Simulation summary

compound, space group, system, experiment, functional, mean atomic volume [Å³/atom]
In3Lu4Ga, P4/mmm, -, -, PET-OMAD-S (machine-learned potential), 23.2
CGeSi, P3̄m1, under biaxial strain of -3.6% in the (0001) plane, -, rev-vdW-DF2, 14.0
Cl₂I₂K₂Mg, I4/mmm, -, -, r2SCAN, 32.0
C₄N₅S₃, P1̄, P = 6 GPa, "C4N5S3 (P-1) at ambient pressure: volume 13.91 Å³/atom (293 K, diffraction)", HSE06+D3(BJ), 11.1